Formula; Symmetry; System; Functional; Remark; Result; lab value
CdTe; -; -; rVV10; -; "elastic stiffness c33 46.1 GPa; elastic stiffness c44 17.1 GPa; elastic stiffness c66 17.1 GPa"; C44 20 GPa (single crystal)
ZnSeO3; Pbca; -; r2SCAN+D3; -; average volume per atom 13 Å³ per atom; volume 13.40 Å³/atom (diffraction)
TlGaTe2; I4/mcm; -; DFT-PBEsol; -; average volume per atom 29 Å³ per atom; volume 30.48 Å³/atom (diffraction)
α-Bi2Te3; -; -; BEEF-vdW; -; formation energy per atom -0.2 eV atom⁻¹; formation enthalpy -77.4 kJ/mol (298 K)
tetragonal BiOBr; P4/nmm; on the r2SCAN+rVV10 structure; CAM-B3LYP; -; calculated energy band gap 5.8 eV; band gap 2.75 eV (indirect)
Eu3In2P4; Pnnm; -; B3LYP; -; spin contribution to the Eu magnetic moment 6.90 μ_B; -
CaTaO2N; Pmc21; on the r2SCAN structure; an optimally tuned hybrid with spin-orbit coupling; -; calculated energy band gap 2.8 eV; CaTaO2N (Pnma): optical gap 2.48 eV (powder, 298 K, approximate absorption onset, UV-Vis reflectance)
antifluorite Na2Se; -; -; optB88-vdW; -; average volume per atom 26 Å³ per atom; volume 26.31 Å³/atom (diffraction)
rock-salt AgCl; Fm-3m; -; vdW-DF3-opt2; -; bulk modulus B_0 52 GPa; bulk modulus 44.1 GPa (298 K, adiabatic)
NaCrSi2O6; C2/c; -; BEEF-vdW; -; average volume per atom 11 Å³ per atom; volume 10.46 Å³/atom (diffraction)
monteponite (CdO); -; -; DFT (LDA); the same as without the splitting, since it is a metal in LDA; highest zone-center phonon frequency with LO-TO splitting 269 cm^-1; zone-centre LO phonon 527 cm⁻¹ (cubic)
D019 Mn3Ge; -; -; DFT-PBE; -; average volume per atom 12 Å³ per atom; -
Mo2BC; Cmcm; -; DFT (LDA); -; bulk modulus B_0 353 GPa; -
dimorphite (As4S3); -; -; r2SCAN+rVV10; -; average volume per atom 26 Å³ per atom; volume 26.08 Å³/atom (diffraction)
Y3Fe5O12; Ia-3d; -; r2SCAN0; -; formation energy per atom -2.8 eV atom⁻¹; formation enthalpy -4980 kJ/mol (cubic garnet, powder, 298 K, oxide melt drop solution calorimetry)
ScAlO3 perovskite; -; -; DFT-HSE06; -; bulk modulus B_0 229 GPa; bulk modulus 218 GPa (GdFeO3-type perovskite, isothermal, from high-pressure compression)